formula & symmetry & system & method & remark & electron affinity [eV] & observed \\
\hline
trigonal BaMg2Sb2 (10-11) & P-3m1 & film thickness 7.4 Å & DFT (LDA) & - & 3.4 & - \\
demicheleite-(I) (BiSI) & Pnma & (010) surface, 8.4 Å film & DFT-r2SCAN & - & 3.9 & BiSI (Pnma): electron affinity = 4.3 eV (film, nanostructure, UPS ionisation energy minus optical gap) \\
Sb2SSeTe & R3m & sheet, 3 layers & HSE03 & doubtful & 4.5 & - \\
rhombohedral CdTe2Zn (11-20) & R3m & film thickness 9.0 Å & DFT-PBEsol & - & 3.9 & - \\
Ga2AlB2P5 & R3m & (11-20) surface, 7.2 Å film & DFT-r2SCAN & - & 4.4 & - \\
rhombohedral perovskite lanthanum aluminum oxide (11-20) & - & film thickness 5.4 Å & r2SCAN+D4 & - & 1.8 & - \\
tetragonal strontium lanthanum gallate (SrLaGaO4) & I4mm & (100) slab, film thickness 7.7 Å & DFT-PBEsol & - & 1.8 & - \\
trigonal In3P2Sb (11-20) & P3m1 & film thickness 4.3 Å & revPBE & - & 3.3 & - \\
α-lithium metaaluminate (11-20) & - & film thickness 5.6 Å & DFT-PBE & - & 2.5 & - \\
rhombohedral CdSe2Zn (11-20) & R3m & film thickness 8.4 Å & HSE06@PBE & - & 4.0 & - \\
stishovite (silicon dioxide) & - & (001) slab, film thickness 5.4 Å & DFT-PBEsol & - & 3.7 & SiO2 (amorphous): electron affinity = 0.9 eV (298 K) \\
rhombohedral K4P2Zn (11-20) & R-3m & film thickness 8.5 Å & PBE+D3 & - & 2.5 & - \\
β-trisilicon tetranitride (0001) & - & film thickness 7.3 Å & DFT-r2SCAN & - & 3.8 & Si3N4 (amorphous): electron affinity = 2.1 eV \\
trigonal GaInS2 & P3m1 & sheet, 2 ML & PBE+D2 & - & 4.7 & - \\
rhombohedral Br2CsK (11-20) & R-3m & film thickness 7.5 Å & PBE+D3(BJ) & - & 1.6 & - \\
trigonal Al3AsP2 (11-20) & P3m1 & film thickness 5.9 Å & HSE06@PBE & - & 4.9 & - \\